DFT-PBEsol predicts that SnGe [I-4m2] (at 2 GPa) has an average DOS within approximately ±0.2 eV of the Fermi level of 0.413 states/eV per atom and an average Fermi velocity of 12.86 10⁵ m/s. rev-vdW-DF2 predicts that Ta2TiVC4 [P2/m, No. 10] (biaxially strained by +2% in the (010) plane) has an average DOS within approximately ±0.2 eV of the Fermi level of 0.405 states/eV per atom. LAK predicts that MnFePt6 [P4/mmm] has an average DOS within approximately ±0.2 eV of the Fermi level of 0.448 states/eV per atom, a spin polarisation in the vicinity of the Fermi level of 10.44 % and a largest local magnetic moment (spin contribution) of 4.044 Bohr magnetons. GFN1-xTB (tight binding) predicts that AlB3N2As2 [R3m, No. 160] has an average DOS within approximately ±0.2 eV of the Fermi level of 0.037 states/eV per atom. BLYP gives PdNi3 [Pmmm, No. 47] an average DOS within approximately ±0.2 eV of the Fermi level of 1.615 states/eV per atom, an average Fermi velocity of 2.221 10⁵ m/s, a spin polarisation in the vicinity of the Fermi level of -79.52 % and a largest local magnetic moment (spin contribution) of 0.705 Bohr magnetons. DFT (LDA) gives a sheet of HfSTe (remark: doubtful) an average DOS within approximately ±0.2 eV of the Fermi level of 0.274 states/eV per atom. DFT-r2SCAN gives Pb2ZrTaO6 [P4/mmm, No. 123] (biaxially strained by -1.5% in the (001) plane) an average DOS within approximately ±0.2 eV of the Fermi level of 0.434 states/eV per atom, a strain-induced change in total energy of 8.161 meV per atom and an average in-plane stress (σ_xx + σ_yy)/2 (tensile > 0) of -6.107 GPa. DFT-PBEsol gives body-centered cubic W an average DOS within approximately ±0.2 eV of the Fermi level of 0.449 states/eV per atom, an average Fermi velocity of 8.232 10⁵ m/s, a directionally averaged bare plasma frequency of 7.787 eV and an orientationally averaged ρλ figure of merit of 7.943 10⁻¹⁶ Ω m². When it is measured, the plasma energy is 6.2 eV (295 K, Drude fit). When W (Im-3m) is measured, the product of resistivity and mean free path is 10.1 10⁻¹⁶ Ω m² (film, by Fuchs' model, Fuchs-Sondheimer fit of resistivity against thickness).